* rhombohedral PbSiSe₃ [R3m]: GGA-PBE (remark: doubtful: it includes the strain energy of another functional's geometry) energy of formation -0.24 eV per atom
* cubic MnSe [Fm3̄m]: r²SCAN (remark: not the ground state) energy of formation -0.87 eV per atom [experiment: formation enthalpy = -171.5 kJ/mol (α, 298.15 K)]
* trigonal Na₄V₅O₁₂ [P3̄]: PBE+U energy of formation -2.34 eV per atom
* In5GaAs6 [Pm]: PET-OMAD-S (machine-learned potential) energy of formation -0.21 eV per atom
* SnGe5C2 [P3m1]: LDA (remark: doubtful: it includes the strain energy of another functional's geometry) energy of formation 0.54 eV per atom
* trigonal PbSi₅C₆ [P31m]: GGA-PBEsol energy of formation 0.07 eV per atom
* trigonal Cd₃PbS₃Se [P3m1]: r²SCAN (remark: doubtful: it includes the strain energy of another functional's geometry) energy of formation -0.70 eV per atom
* orthorhombic Al₄P₃Sb [Amm2]: WC (remark: doubtful: it includes the strain energy of another functional's geometry) energy of formation -0.42 eV per atom
* FeMoPSb [Pm]: r²SCAN (remark: doubtful: it includes the strain energy of another functional's geometry) energy of formation -0.07 eV per atom
* Fe3TlTe3 [P63/m]: SevenNet-l3i5 (machine-learned potential) energy of formation -0.18 eV per atom
* rhombohedral In₂Ga₂PAs₃ [R3m]: r²SCAN energy of formation -0.40 eV per atom
* trigonal WTaSeTe₃ [P3m1]: rev-vdW-DF2 energy of formation -0.30 eV per atom
* tetragonal SnGeTe₂ [P4/mmm]: GGA-PBEsol energy of formation -0.16 eV per atom
* cubic VPt₃ [Pm3̄m]: PET-OMat-S (machine-learned potential) energy of formation -0.44 eV per atom [experiment: VPt3 (I4/mmm): formation enthalpy = -110 kJ/mol, or -0.284 eV/atom (direct synthesis calorimetry at 1473 K)]
* rhombohedral LiTaO₃ [R3̄c]: GGA-PBE (remark: doubtful: it includes the strain energy of another functional's geometry) energy of formation -2.77 eV per atom [experiment: LiTaO3 (rhombohedral, R3c): formation enthalpy = -1416 kJ/mol, or -2.935 eV/atom (powder, 298 K, oxide melt solution calorimetry with thermochemical cycle)]
* CoNi3Sn4 [R3]: GGA-PBEsol energy of formation -0.07 eV per atom
* hexagonal AgSn₂ [P6/mmm]: LAK (remark: doubtful: it includes the strain energy of another functional's geometry) energy of formation 0.35 eV per atom
* hexagonal Zr₆TiTe₂ [P6̄2m]: LDA energy of formation -0.50 eV per atom
* rhombohedral Pb₃VPO₈ [R3m]: vdW-DF-cx (remark: doubtful: it includes the strain energy of another functional's geometry) energy of formation -2.01 eV per atom
* rhombohedral KRbSn₂O₃ [R3̄m]: GGA-PBE energy of formation -1.44 eV per atom
* Mg2Cd2CaZnO6 [Cm]: r2SCAN+D3(BJ)-ATM energy of formation -2.11 eV per atom
* orthorhombic ZrWC [Ima2]: GGA-PBEsol energy of formation 0.02 eV per atom
* orthorhombic W₂MoO₉ [Cmmm]: LDA energy of formation -2.48 eV per atom
* hexagonal NbSSe [P6̄m2], P6̄m2 site ordering, fraction of unlike pairs = 35%: PET-OMat-S (machine-learned potential) (remark: doubtful: it includes the strain energy of another functional's geometry) energy of formation -0.90 eV per atom